[HSE06 hybrid DFT] Ba₂Si₅N₈ (Pmn2₁): theoretical smallest direct gap = 4.12 eV, theoretical band gap with SOC = 4.12 eV [lab value: optical gap = 3.98 eV (approximate), optical gap = 4.0 eV (approximate, reflection spectra)]
[r2SCAN meta-GGA] Na2BaSi4 (Ima2): shear modulus G = 16 GPa, Young modulus = 41 GPa
[r2SCAN+rVV10] K₂GeSe₃ (P-1): heat of formation = -1.01 eV atom⁻¹
[r2SCAN+D4] AsTe (P-3m1): ρ_calc = 6.26 g/cm3, signed distance to the hull of all other phases (positive above) = 40 meV atom⁻¹, electronic density of states at the Fermi level N(EF) = 0.04 per eV per atom
[r2SCANh] gallium(III) oxide (Pbcn): mean atomic volume = 9.3 A^3/atom [lab value: Ga2O3 (C2/m): volume = 10.44 Å³/atom (273 K, diffraction)]
[DD-RSH-CAM with spin-orbit coupling] Ga₂GeO₅ (Pnnm): theoretical energy by which the lowest direct gap exceeds the band gap with the DD-RSH-CAM functional = 0.02 eV
[r2SCAN meta-GGA] Pt3Ge2 (Pnma), interstitial Co: binding energy for single-Co insertion = -0.84 eV, effective volume of one added cobalt atom = 13.9 Å3, change in total magnetic moment of the cell on adding one Co atom = 1.61 Bohr magnetons
[r2SCAN+rVV10] BiSc₆Te₅ (10-1) surface (C2/m): workfunction = 3.22 eV
[r2SCAN meta-GGA] NaCaAl(PO4)(OH)F2 (P21/m): bulk modulus = 69 GPa
[r2SCAN meta-GGA] CuPtPS₂ (Cmc2₁): bulk modulus = 129 GPa
[r2SCAN meta-GGA] In₄SnS₄ (Pa-3): shear modulus G = 18 GPa, Young modulus = 44 GPa
[r2SCAN+rVV10] PdVTe₅ (Cmcm), NM calculation: ρ_calc = 7.06 g/cm3, cohesive energy Ec = 3.42 eV atom⁻¹, electronic density of states at the Fermi level N(EF) = 0.261 per eV per atom
[G₀W₀@r2SCAN, before the exciton] BaInAlTe₄ (P4/nbm): theoretical QP gap Eg (G₀W₀, no e–h interaction) = 2.16 eV
[the study of doping limits (r2SCAN+rVV10, against HSE06's band edges)] CdGeSbAs (Cc): n-type doping limit below the CBM = -0.38 eV, p-type doping limit relative to the valence band maximum = -0.36 eV, doping limit (lesser of n-type and p-type) = -0.38 eV
[r2SCAN meta-GGA] BaIrO3 (C2/c), (110) surface: non-dissociative H₂ adsorption energy with the r2SCAN functional = -0.07 eV
[HSEsol] ZrMo2O8 (C2/c): mean atomic volume = 12.7 A^3/atom [lab value: volume = 13.00 Å³/atom (diffraction)]